Computed values

r2SCAN gives CaPtW3O12 in R-3 a K_0 of 17 GPa.
r2SCAN gives orthorhombic LaRhO3 a volumetric mass density of 7.68 g/cm³, a signed distance to the hull of all other phases (positive above) of -70 meV atom⁻¹ and a cohesive energy of 5.96 eV per atom. In experiments on it, the density is 7.866 g/cm³ (perovskite, from unit-cell volume).
r2SCAN predicts that LiBO2 in Cc has a formation energy of -2.56 eV per atom. In the lab, LiBO2 (P21/c) shows a formation enthalpy of -1022 kJ/mol (at 298 K).
r2SCAN+U gives CrNbVO6 in P42nm a largest site-resolved magnetic moment of 2.39 μ_B, a magnetic polarization J of 0.49 T and an energy gain of the FM state over the most stable alternative spin configuration of 13 meV per magnetic atom.
r2SCAN gives Al2As3F15 in P31m a net magnetic moment μ of 0.00 μ_B/atom.
r2SCAN gives CrCoNiCuH4 in Cm a formation energy of 0.09 eV per atom.
r2SCAN predicts that NiPd2Ag(101) in P4/mmm has a WF of 4.58 eV.
r2SCAN+U predicts that Sr2CoGaO5 in Cc has a largest altermagnetic band splitting of 0.18 eV, an average altermagnetic spin splitting of 0.038 eV and an E(lowest non-altermagnetic order) − E(lowest altermagnetic order) of 4.1 meV per magnetic atom.
r2SCAN predicts that V5NiIn2 in I4/mcm has a K_0 of 102 GPa.
r2SCAN+rVV10 gives CrP2N4 in P2/c a formation energy of -0.47 eV per atom.
HSE06 gives Mn4GeSe2 in C2/m a calculated direct band gap of 1.85 eV.
r2SCAN+rVV10 gives MgVN2 in P21/c (remark: the magnetic order is undecided) a net magnetic moment μ of 0.25 μ_B/atom.
r2SCAN predicts that V2GaSn in I4/mcm has a V/N of 17.3 Å3/atom.
r2SCAN predicts that SrZn2MoN4 in P212121 has a formation energy of -0.49 eV per atom.
r2SCAN gives MgMn4Ge3 in Cmcm a net magnetic moment μ of 0.00 μ_B/atom.
r2SCAN predicts that BaPdAl2O5 in Pc has a formation energy of -2.65 eV per atom.